Simulation summary

Ga₂AlPAs₂ (P3m1, #156), (0001) biaxial strain, ε = -1% / HSE06@PBE / calculated band gap: 1.65 eV
O3-type NaCrS₂ / hybrid DFT (HSE06) / calculated band gap: 2.47 eV
FeCo2Ni (Cmmm), -1.5% biaxial strain in the (001) plane, other dimensions held / DFT (PBE) / calculated band gap: 0.00 eV
Na3N (P6/mmm), +2.25% shear strain between [0001] and [1-100] / PBE+D3(BJ) (remark: doubtful: the cell isn't fully relaxed) / calculated band gap: 0.00 eV
Ga₂PCl (R3m, #160) / DFT-LDA / calculated band gap: 1.56 eV
Sc₂ZnSiO₆ (P2₁/c, #14), sheared by +0.75% between the [100] and [010] axes / DFT-LDA / calculated band gap: 4.29 eV
Ba3Ti2SnO9 (P4/mmm), +2.4% biaxial strain in the (100) plane, other dimensions held / DFT (PBE) / calculated band gap: 1.58 eV
BaMoS₄ (I4₁/a, #88), -3% strain along [001], no Poisson relaxation / DFT (PBEsol) / calculated band gap: 0.89 eV
alpha-Si₃N₄ / HSE06@PBE / calculated band gap: 6.10 eV [experimental value: optical gap = 5.6 eV (powder, diffuse reflectance edge)]
zinc-blende HfC / hybrid DFT (HSE06) / calculated band gap: 0.97 eV
rutile GeO₂ (P4₂/mnm, #136), (100) biaxial strain, ε = +1% / GW (G0W0 from PBE) / calculated band gap: 2.82 eV [experimental value: unstrained GeO2 (rutile, P42/mnm): band gap = 4.6 eV (single crystal, spectroscopic ellipsometry)]
ordered Si₀.₆₂₅Ge₀.₃₇₅ (P4̄3m, #215), at a pressure of 2 GPa / hybrid DFT (HSE06) / calculated band gap: 1.00 eV
YSc₂N₃ (P3̄m1, #164) / HSEsol / calculated band gap: 0.86 eV
InGa₂P₃ (Cm, #8) / DFT-LDA / calculated band gap: 0.97 eV
Li₂TaNbO₆ (R3, #146), (0001) biaxial strain, ε = +2.4% / HSE06@PBE / calculated band gap: 5.37 eV
Te (Pm3̄m, #221), (110) biaxial strain, ε = -0.75% / DFT (PBEsol) / calculated band gap: 0.00 eV [experimental value: unstrained Te (helical chains): band gap = 0.33 eV]
HfPtSe₄ (P2/m, #10) / PBE+D3(BJ) (remark: doubtful: the gap is so narrow that the bands may be crossed or inverted) / calculated band gap: 0.07 eV
4H hexagonal Ag, relaxed from P63/mmc / SCC-DFTB (tight binding) / calculated band gap: 0.00 eV [experimental value: Ag (phase not stated): band gap = 0 eV (a metal, no gap)]
cubic SrF₂ / GW (G0W0 from PBE) / calculated band gap: 10.27 eV
Sc2GeSiO7 (Cm) / DFT-LDA / calculated band gap: 4.51 eV
ordered Ta₀.₅Nb₀.₅ (Pm3̄m, #221), with the lattice vectors of TaW / DFT (PBEsol) / calculated band gap: 0.00 eV
WSSe, two-dimensional (2D) nanosheet, under an in-plane biaxial strain of +0.5% / HSE06@PBE / calculated band gap: 2.22 eV
HfSSe (Pm, #6), under biaxial strain of -1.5% in the (001) plane, other dimensions fixed / PBE+D3(BJ) (remark: doubtful: the gap is so narrow that the bands may be crossed or inverted) / calculated band gap: 0.07 eV
ordered K₀.₅Li₀.₅Se (P6₃/mmc, #194), with the lattice vectors of KLiS₂ / hybrid DFT (HSE06) / calculated band gap: 1.00 eV
Mg3ZnO4 (R-3m) / r²SCANh / calculated band gap: 4.75 eV
ordered Ge₀.₂₅Sn₀.₇₅O (Cm, #8) / HSE03 / calculated band gap: 1.96 eV
PdPb₂ (I4/mcm, #140), (001) biaxial strain, ε = +0.5% / DFT (r2SCAN) / calculated band gap: 0.00 eV [experimental value: unstrained PdPb2 (C16, I4/mcm): band gap = 0 eV (a metal, no gap)]
ScAlO3 (I4/mcm), at 8 GPa / DFT (PBEsol) / calculated band gap: 2.70 eV
wurtzite ZnS (P63mc), -1.2% biaxial strain in the (11-20) plane / HSE06@PBE / calculated band gap: 3.27 eV [experimental value: unstrained ZnS (2H, P63mc): band gap = 3.91 eV (2 K, gap at Gamma)]
Zr₂GeSiO₈ (P3, #143), +1.5% strain along [112̄0], no Poisson relaxation / HSE06@PBE / calculated band gap: 6.29 eV
CuPt-ordered In₀.₅Ga₀.₅P (R3m, #160) / PBEsol+D3(BJ) / calculated band gap: 0.70 eV [experimental value: band gap = 1.85 eV (CuPt-ordered, 298 K, ordered alloy, smallest gap observed)]
TaSnPt₂Te₈ (P2/m, #10), (001) biaxial strain, ε = +1.5% / r²SCAN+D3(BJ) / calculated band gap: 0.00 eV